crystal  space group  case  functional  remark  result  experiment
Sr4Bi2O  I4/mmm  electrons  HSE06 with spin–orbit coupling  -  Seebeck coefficient α for a doping density of 1e+18/cm³ at 600 K -428 μV K⁻¹; Seebeck coefficient α for a doping density of 1e+19/cm³ at 600 K -239 μV K⁻¹; Seebeck coefficient α for a doping density of 1e+20/cm³ at 600 K -101 μV K⁻¹  -
monoclinic Mn3FeB4  Pm  -  PBEsol  -  ωp for majority-spin electrons 1.2 eV; majority-spin DOS at EF 0.14 per eV per atom; λep for majority-spin carriers 0.19; transport EPC parameter in the majority spin channel 0.20; spin-resolved plasma frequency (minority channel) 2.8 eV; minority-spin electronic density of states N_↓(EF) 0.28 per eV per atom  -
Ni2In-type SrH2  -  n-type carriers  HSE06 with spin–orbit coupling  -  Seebeck coefficient α for a doping density of 1e+18/cm³ at 300 K -501 μV K⁻¹; Seebeck coefficient α for a doping density of 1e+19/cm³ at 300 K -306 μV K⁻¹; Seebeck coefficient α for a doping density of 1e+20/cm³ at 300 K -130 μV K⁻¹; Seebeck coefficient α for a doping density of 1e+21/cm³ at 300 K -33 μV K⁻¹  -
gamma′-Ni3Al  Pm-3m  at 300 K  r2SCAN  -  percentage ratio of third-order to harmonic forces under classical thermal sampling 15; Γ_4ph as a percentage of Γ_total for heat-carrying phonons 7; percentage of lattice thermal conductivity from wave-like tunnelling 1  -
monoclinic C4H8MnN2O6  C2/c  -  r2SCAN+U+rVV10  without LO-TO splitting  highest phonon wavenumber at q = 0 (without LO–TO splitting) 3341 1/cm  -
ZnNiCoF6  P-31c  at 300 K  r2SCAN+U  -  κph 7.4 W/m-K; isotopically pure κph 7.5 W/m-K; phonon thermal conductivity for a grain size of 100 nm 5.3 W/m-K; lattice thermal diffusivity αL 2.3 mm²/s; constant-volume volumetric heat capacity ρc_v 3.16 MJ/(m³ K); heat-capacity-weighted anharmonic linewidth (% of frequency) 2.3  -
monoclinic InNb3O9  P21  n-type carriers  r2SCAN with spin–orbit coupling  -  Seebeck coefficient α for a doping density of 1e+18/cm³ at 900 K -688 μV K⁻¹; Seebeck coefficient α for a doping density of 1e+19/cm³ at 900 K -490 μV K⁻¹; Seebeck coefficient α for a doping density of 1e+20/cm³ at 900 K -296 μV K⁻¹; Seebeck coefficient α for a doping density of 1e+21/cm³ at 900 K -126 μV K⁻¹  -
YSc2N3  P-3m1  -  r2SCAN  -  ⟨ħω_LO⟩ 76 meV  -
orthorhombic CaCuScTe2Se  Cmcm  n-type carriers  r2SCAN with spin–orbit coupling  The undoped crystal's own electrons and holes change the coefficient by 10 μV/K or more up to 10¹⁸ per cm³ at 600 K and up to 10¹⁹ at 900 K, and the second set's often at heavier doping and lower temperature too. Those values, of which some even have their sign reversed, hang on the gap, and on giving electrons and holes the same relaxation time. r2SCAN usually makes a gap too narrow. HSE06 gives these bands a gap of 0.84 eV  peak relaxation-time-normalized power factor at 300 K with S at least 100 μV K⁻¹ in absolute value 3.8 ×10¹⁰ W/(m K² s); peak relaxation-time-normalized power factor at 600 K with S at least 100 μV K⁻¹ in absolute value 14 ×10¹⁰ W/(m K² s)  -
In7GeIrO8  F-43m  -  HSE06 with spin–orbit coupling  -  relaxation-time-normalized electrical conductivity of the undoped crystal at 900 K 0.0063 ×10¹⁸ per Ω m s  -
hexagonal CdS  P63mc  -  r2SCAN+rVV10 and r2SCAN  -  max. longitudinal piezo coefficient e 0.45 C/m2; highest longitudinal piezoelectric charge constant d 9.5 pC/N; max. shear d coefficient 15.1 pC/N; magnitude of dh 0.1 pC/N; maximum longitudinal piezoelectric voltage coefficient g33* 111 mV m/N; maximum thickness-mode electromechanical coupling coefficient k_t² 2.6 %  -
α-Sm2S3  -  at 600 K  r2SCAN  -  50% thermal conductivity accumulation frequency at 100 nm grain size 58 1/cm; 90% thermal conductivity accumulation frequency at 100 nm grain size 134 1/cm  -
rock-salt NaBr  Fm-3m  -  r2SCAN+rVV10  -  theoretical band gap 4.99 eV  band gap 7.1 eV
cubic perovskite SrSiO3  -  -  r2SCAN  -  specific heat cv at 298 K 0.551 J/(g K)  -
InSbSe3  Cmc21  -  r2SCAN and r2SCAN+rVV10  -  clamped-ion dielectric permittivity ε(∞) 11.8; ionic dielectric constant 15.9; optical refractive index 3.44; optical birefringence 0.674; R (below Eg) 0.302; optical polarizability 25.0 Å³ per formula unit  -
orthorhombic HgCd2Te3  Cmc21  -  r2SCAN+rVV10 and r2SCAN  -  max. thickness-shear k² 0.5 %; maximum effective transverse piezoelectric coefficient e31,f 0.15 C/m2; (e31,f²/ε)_max 0.2 GPa  -